DFT results

Formula & Symmetry & Case & Functional & Result & expt. \\
\hline
HfTi3Si2C6 & P3m1 & -0.75% biaxial strain in the (0001) plane & DFT-r2SCAN & lattice constant a 3.261 Å; lattice constant c 16.27 Å; density 4.989 g/cm³; mean distance to the nearest neighbour 1.968 Å; shortest distance from Hf to its first shell of neighbours 2.084 Å; longest distance from Hf to its first shell of neighbours 2.206 Å & - \\
Ca2P2O7 & C2/m & - & DFT-HSE06 & lattice constant a 6.881 Å; lattice constant b 9.149 Å; lattice constant c 4.675 Å; density 2.920 g/cm³; mean distance to the nearest neighbour 1.672 Å; β of the conventional cell 100.9 ° & Ca2P2O7 (phase not stated): density = 3.09 g/cm³ (288 to 298 K) \\
Pb2CdI6 & P-31m & ε_biax = -1.5% in the (0001) plane & HSE06+D3 & lattice constant a 7.710 Å; lattice constant c 7.247 Å; density 5.733 g/cm³; mean distance to the nearest neighbour 3.064 Å; shortest distance from Pb to its first shell of neighbours 3.217 Å; longest distance from Pb to its first shell of neighbours 3.217 Å & - \\
Cd3ZnTe4 & Cm & - & DFT-HSE06 & lattice constant a 16.93 Å; lattice constant b 4.554 Å; lattice constant c 7.905 Å; density 5.621 g/cm³; mean distance to the nearest neighbour 2.755 Å; β of the conventional cell 117.7 ° & - \\
IrPdCuAl & F-43m & - & DFT-r2SCAN & lattice constant a 5.974 Å; density 12.12 g/cm³; mean distance to the nearest neighbour 2.587 Å; shortest distance from Cu to its first shell of neighbours 2.587 Å; longest distance from Cu to its first shell of neighbours 2.587 Å & - \\
Sr4AsBiO & I4mm & - & DFT-HSE06 & lattice constant a 4.903 Å; lattice constant c 17.40 Å; density 5.163 g/cm³; mean distance to the nearest neighbour 2.786 Å; mean distance from Sr to its nearest neighbour 2.627 Å & - \\
VCrIr3Mn3 & P-6m2 & uniaxial [11-20] strain of +1% & DFT-PBEsol & lattice constant a 5.247 Å; lattice constant c 4.107 Å; density 14.23 g/cm³; mean distance to the nearest neighbour 2.530 Å; shortest distance from Cr to its first shell of neighbours 2.507 Å; longest distance from Cr to its first shell of neighbours 2.649 Å & - \\
B20 RuGe & P213 & - & DFT-r2SCAN & lattice constant a 4.854 Å; density 10.09 g/cm³; mean distance to the nearest neighbour 2.448 Å; shortest distance from Ge to its first shell of neighbours 2.448 Å; longest distance from Ge to its first shell of neighbours 3.020 Å & a = 4.846 Å (FeSi type, x-ray diffraction) \\
BeCdSe2 & Cm & pressurized to 1 GPa & DFT-r2SCAN & lattice constant a 12.99 Å; lattice constant b 3.890 Å; lattice constant c 7.032 Å; density 5.279 g/cm³; mean distance to the nearest neighbour 2.331 Å; shortest distance from Cd to its first shell of neighbours 2.614 Å & - \\
Al4AsSb3 & P3m1 & uniaxial [0001] strain of +3% & DFT-r2SCAN & lattice constant a 4.249 Å; lattice constant c 14.51 Å; density 4.011 g/cm³; mean distance to the nearest neighbour 2.609 Å; shortest distance from As to its first shell of neighbours 2.519 Å; longest distance from As to its first shell of neighbours 2.574 Å & - \\
MgCu2O3 & Pmmn & - & DFT-r2SCAN & lattice constant a 4.021 Å; lattice constant b 9.351 Å; lattice constant c 3.179 Å; density 5.540 g/cm³; mean distance from Mg to its 6 nearest neighbours 2.107 Å & a = 4, b = 9.35, c = 3.19 Å (diffraction, on the paper's own axes) \\
Li2MgSnSe4 & I-4 & - & DFT-HSE06 & lattice constant a 5.981 Å; lattice constant c 11.56 Å; density 3.797 g/cm³; mean distance to the nearest neighbour 2.549 Å & Li2MgSnSe4 (orthorhombic): density = 3.867 g/cm³ (calculated from X-ray cell) \\
Ta6C5 & C2/m & ε_biax = +1% in the (001) plane & DFT-r2SCAN & lattice constant a 5.500 Å; lattice constant b 9.538 Å; lattice constant c 5.413 Å; density 14.27 g/cm³; mean distance to the nearest neighbour 2.158 Å; shortest distance from C to its first shell of neighbours 2.128 Å & - \\
Fe2Co3Ni & P4mm & - & DFT-r2SCAN & lattice constant a 2.469 Å; lattice constant c 10.92 Å; density 8.658 g/cm³; mean distance to the nearest neighbour 2.465 Å & - \\
Zr2CoNi & P2_1/m & ε_biax = -1% in the (001) plane & DFT-r2SCAN & lattice constant a 5.174 Å; lattice constant b 3.993 Å; lattice constant c 6.548 Å; density 7.712 g/cm³; mean distance to the nearest neighbour 2.614 Å; shortest distance from Co to its first shell of neighbours 2.603 Å & - \\
Rb2Cu2HfS4 & C222 & -1.5% uniaxial strain along [001] & DFT-HSE06 & lattice constant a 5.782 Å; lattice constant b 13.57 Å; lattice constant c 5.679 Å; density 4.508 g/cm³; mean distance to the nearest neighbour 2.634 Å; shortest distance from Hf to its first shell of neighbours 2.378 Å & - \\
AgZnGaTe3 & P1 & - & DFT-HSE06 & lattice constant a 4.363 Å; lattice constant b 6.328 Å; lattice constant c 7.624 Å; density 5.714 g/cm³; mean distance to the nearest neighbour 2.650 Å; mean distance from Ga to its 4 nearest neighbours 2.654 Å & - \\
Cd3HgSTe3 & P3m1 & - & DFT-r2SCAN & lattice constant a 4.524 Å; lattice constant c 14.77 Å; density 6.042 g/cm³; mean distance to the nearest neighbour 2.728 Å; shortest distance from Hg to its first shell of neighbours 2.813 Å; longest distance from Hg to its first shell of neighbours 2.832 Å & - \\
BaPdInSn & R3m & - & DFT-r2SCAN & lattice constant a 4.644 Å; lattice constant c 18.96 Å; density 6.714 g/cm³; mean distance to the nearest neighbour 2.917 Å & - \\
Mo2Ga2C & P6_3/mmc & - & DFT-r2SCAN & lattice constant a 3.042 Å; lattice constant c 18.00 Å; density 7.906 g/cm³; mean distance to the nearest neighbour 2.251 Å & a = 3.033, c = 18.081 Å \\
Mg2SeTe & R3m & - & DFT-r2SCAN & lattice constant a 4.379 Å; lattice constant c 21.52 Å; density 3.556 g/cm³; mean distance to the nearest neighbour 2.631 Å & - \\
Bi2O2Se & I4/mmm & pressurized to 10 GPa & DFT-r2SCAN & lattice constant a 3.802 Å; lattice constant c 11.75 Å; density 10.34 g/cm³; mean distance to the nearest neighbour 2.458 Å; shortest distance from Se to its first shell of neighbours 3.170 Å; longest distance from Se to its first shell of neighbours 3.802 Å & Bi2O2Se (I4/mmm) at ambient pressure: a = 3.891, c = 12.21 Å (quoted from Boller 1973) \\
In3AlAs2Sb2 & Pmm2 & uniaxial [010] strain of +2% & DFT-r2SCAN & lattice constant a 4.394 Å; lattice constant b 4.506 Å; lattice constant c 12.30 Å; density 5.213 g/cm³; mean distance to the nearest neighbour 2.671 Å; shortest distance from Sb to its first shell of neighbours 2.686 Å & - \\
WSTe & P-3m1 & ε_biax = +0.8% in the (0001) plane & r2SCAN+D3(BJ) & lattice constant a 3.371 Å; lattice constant c 13.27 Å; density 8.735 g/cm³; mean distance to the nearest neighbour 2.527 Å; shortest distance from Te to its first shell of neighbours 2.709 Å; longest distance from Te to its first shell of neighbours 2.709 Å & - \\
Cd3GeI8 & R-3m & +1% biaxial strain in the (0001) plane & r2SCAN+rVV10 & lattice constant a 8.566 Å; lattice constant c 20.62 Å; density 5.418 g/cm³; mean distance to the nearest neighbour 3.004 Å; shortest distance from Cd to its first shell of neighbours 2.998 Å; longest distance from Cd to its first shell of neighbours 3.007 Å & - \\
Ni3PtN & Pm-3m & - & DFT-r2SCAN & lattice constant a 3.764 Å; density 11.99 g/cm³; mean distance to the nearest neighbour 2.038 Å; mean distance from Ni to its 2 nearest neighbours 1.882 Å & - \\
CuCdAlTe3 & Cm & - & DFT-r2SCAN & lattice constant a 14.52 Å; lattice constant b 4.367 Å; lattice constant c 6.240 Å; density 5.438 g/cm³; mean distance to the nearest neighbour 2.626 Å; β of the conventional cell 115.3 ° & - \\
Cd4ZnS5 & I-4m2 & - & DFT-r2SCAN & lattice constant a 4.069 Å; lattice constant c 29.14 Å; density 4.649 g/cm³; mean distance to the nearest neighbour 2.488 Å & - \\
Cu3PS4 & Pmn2_1 & ε_biax = -0.5% in the (010) plane & DFT-r2SCAN & lattice constant a 7.185 Å; lattice constant b 6.318 Å; lattice constant c 6.008 Å; density 4.260 g/cm³; mean distance to the nearest neighbour 2.152 Å; shortest distance from S to its first shell of neighbours 2.078 Å & Cu3PS4 (Pmn21): a = 7.282, b = 6.339, c = 6.075 Å (diffraction, on the paper's own axes) \\
Sc2InN3 & Immm & pressurized to 10 GPa & DFT-r2SCAN & lattice constant a 3.191 Å; lattice constant b 4.499 Å; lattice constant c 9.497 Å; density 6.010 g/cm³; mean distance to the nearest neighbour 2.212 Å; shortest distance from Sc to its first shell of neighbours 2.193 Å & - \\
In2Al2P3As & R3m & uniaxial [0001] strain of +2% & DFT-r2SCAN & lattice constant a 4.034 Å; lattice constant c 40.70 Å; density 3.921 g/cm³; mean distance to the nearest neighbour 2.457 Å; shortest distance from In to its first shell of neighbours 2.524 Å; longest distance from In to its first shell of neighbours 2.591 Å & - \\
cubic perovskite BaNbO3 & Pm-3m & at 10 GPa & DFT-r2SCAN & lattice constant a 4.033 Å; density 7.041 g/cm³; mean distance to the nearest neighbour 2.184 Å; shortest distance from O to its first shell of neighbours 2.017 Å; longest distance from O to its first shell of neighbours 2.017 Å; change in volume -4.748 % & BaNbO3 (Pm-3m) at ambient pressure: a = 4.039 Å (diffraction) \\